First-principles data

HSE06 hybrid DFT predicts that RbZn₄As₃ [P4/mmm] ([110] axis strained uniaxially by -0.8%) has a calculated lowest direct bandgap of 0.715 eV. Experimentally, unstrained RbZn4As3 (P4/mmm) has a band gap of 0.58 eV (polycrystal, Arrhenius fit of intrinsic resistivity above 595 K).
B3PW91 predicts that copper(I) sulfide [Pn3̄m] ((001) biaxial strain, ε∥ = +3%, ε⊥ = 0) has a calculated lowest direct bandgap of 2.860 eV. When Cu2S (γ (chalcocite), P21/c) is measured, the smallest direct gap is 1.7 eV (film, 300 K, transmission and reflection).